First-principles data

PBE0 run on Sn2SeS3 (space group P1) finished: calculated electronic band gap = 3.31 eV
DFT-PBE run on (100) ordered PbS0.8Se0.2 surface (space group #71), t_film = 8.6 Å finished: electron affinity = 3.46 eV
PBE+D3(BJ) run on ordered Cd0.5Zn0.5Cl2 (space group #12) finished: volume = 23.1 A^3/atom
DFT-PBE run on (11-20) ordered Ga0.5Al0.5P surface (space group #160), t_film = 5.8 Å finished: ionization potential = 5.58 eV
r²SCAN+rVV10 run on (110) B1 CdO surface, t_film = 9.9 Å finished: electronic density of states near the Fermi level (within about 0.2 eV) = 0.130 states/eV per atom
HSE03 run on O8 Si3 Zr1 (space group #42) finished: calculated electronic band gap = 6.13 eV
DFT-PBEsol run on (11-20) Cu1 Nb1 O3 surface (space group #167), t_film = 10.3 Å finished: average nearest-neighbor distance = 1.878 Å, z_max − z_min of the slab's atomic positions = 10.22 Å, closest atom–atom distance = 1.787 Å
DFT (LDA) run on ordered GaTe0.5Se0.5 (space group #156), sheet, 2-layer-thick film finished: electron affinity = 4.07 eV
DFT-PBEsol run on Si2 Tc2 Th1 (space group #139), yttrium incorporated on the thorium sublattice (Y_Th), at a (001) biaxial strain of +1.6% (ordered structure's axes), site fraction 1/5 finished: ΔE_sub = 0.37 eV
DFT-PBE run on Ga1 In2 Sb3 (space group #156), neutral indium-on-antimony antisite (In_Sb) (next to 4 In), 24 atoms per supercell finished: electronic density of states near the Fermi level (within about 0.4 eV) = 0.202 states/eV per atom
DFT-PBE run on Cd1 Hg1 Se1 Te1 (space group #160), neutral selenium-on-tellurium antisite (Se_Te), 28 atoms per supercell finished: calculated occupied-unoccupied gap = 0.000 eV
DFT-PBE run on (010) O4 V1 W1 surface (space group #65), t_film = 6.9 Å finished: electronic density of states near the Fermi level (within about 0.2 eV) = 0.519 states/eV per atom, DOS spin polarization near E_F = 33.41 %, maximum local spin moment = 1.720 Bohr magnetons
r²SCAN+rVV10 run on ordered Mg0.5Cd0.5Cl2 (space group #12), sheet, 1 monolayer finished: electron affinity = 3.40 eV
DFT-PBEsol run on ordered Ga0.125Al0.875N (space group #6), neutral nitrogen vacancy (V_N) (site 1 of 8), 32 atoms per supercell finished: average outward displacement of the defect's nearest neighbors = -0.024 Å, greatest distance moved by any host atom = 0.037 Å
hybrid DFT (HSE06) run on (110) ordered Mg0.5Zn0.5O surface (space group #123), t_film = 4.3 Å finished: calculated electronic band gap = 2.71 eV [measured: Mg0.5Zn0.5O (alloy, P63mc): band gap 4.5 eV (film)]
PET-OMAD-S (machine-learned potential) run on SnSi (space group P63mc) finished: volume = 26.9 A^3/atom
HSE06@PBE run on Ga2SeS (space group P3m1), sheet, 1 layer (remark: doubtful) finished: electron affinity = 3.35 eV
LAK run on Ge3 Si7 Sn2 (space group #156) (remark: doubtful) finished: electronic density of states near the Fermi level (within about 0.4 eV) = 0.047 states/eV per atom
DFT-PBEsol run on Al1 As1 In1 P1 (space group #24) finished: mean separation ⟨d⟩ between aluminum and its 4 closest neighbors = 2.415 Å
SCAN run on Mo2 Re1 S8 V1 (space group #25), neutral molybdenum-on-sulfur antisite (Mo_S) (next to 2 Mo and 1 Re), 24-atom simulation cell, with respect to the elemental phases (remark: doubtful: it includes the strain energy of another functional's geometry) finished: formation energy = 2.81 eV
DFT-PBE run on (100) ordered ZnSe0.5S0.5 surface (space group #31), t_film = 7.8 Å (remark: doubtful: it includes the strain energy of another functional's geometry) finished: surface energy = 0.34 J/m2
PET-OMat-S (machine-learned potential) run on Bi1 Ga1 In1 Sb1 (space group #160) finished: G_Hill = 16.16 GPa, Hill-averaged Young's modulus = 41.95 GPa, elastic stiffness c11 = 57.99 GPa, elastic stiffness c12 = 24.40 GPa, elastic stiffness c13 = 20.18 GPa, elastic stiffness c33 = 66.63 GPa
rev-vdW-DF2 run on Hf2 Pt1 S2 Se4 (space group #156) finished: lattice parameter a = 3.685 Å, c = 17.43 Å
DFT-PBE run on dhcp Pd (space group P63/mmc), (0001) surface, 15.8 Å film finished: electronic density of states near the Fermi level (within about 0.2 eV) = 2.358 states/eV per atom
DFT-PBE run on (11-20) C2 Si1 Ti1 surface (space group #186), t_film = 4.8 Å finished: ionization potential = 4.18 eV
rev-vdW-DF2 run on As1 Cl1 Fe2 (space group #99), sheet, 2-layer-thick film finished: average nearest-neighbor distance = 2.426 Å, distance between the outermost atomic planes = 9.505 Å, average interlayer distance d = 6.059 Å
PET-OMat-S (machine-learned potential) run on (010) Ge1 La1 Pt2 Si1 surface (space group #25), t_film = 6.5 Å finished: surface energy = 0.97 J/m2
GLLB-SC run on ZrTiO4 (space group P2/c) finished: calculated electronic band gap = 5.28 eV [measured: ZrTiO4 (alloy, Pbcn): band gap 3.65 eV (diffuse reflectance at room temperature)]
PET-OMat-S+D3(BJ) (machine-learned potential) run on Hf2TiS3Se3 (space group P3m1), Cl substituting for Se (site 1 of 3), 1 in 12 finished: ΔE_sub = -1.09 eV
DFT-PBEsol run on Co1 Ni1 Pt2 (space group #47) finished: electronic density of states near the Fermi level (within about 0.2 eV) = 1.117 states/eV per atom, Fermi-surface average of v_F = 3.258 10⁵ m/s, DOS spin polarization near E_F = -53.51 %, maximum local spin moment = 1.996 Bohr magnetons
DFT (r2SCAN) run on Al3GaSbAs3 (space group R3m) (remark: doubtful: it includes the strain energy of another functional's geometry) finished: E_mix (ref. Al4SbAs3 and Ga4SbAs3, both P-43m) = 2.179 meV/atom
SCAN run on Ge2 Hf1 O8 Zr1 (space group #119) finished: volume = 11.7 A^3/atom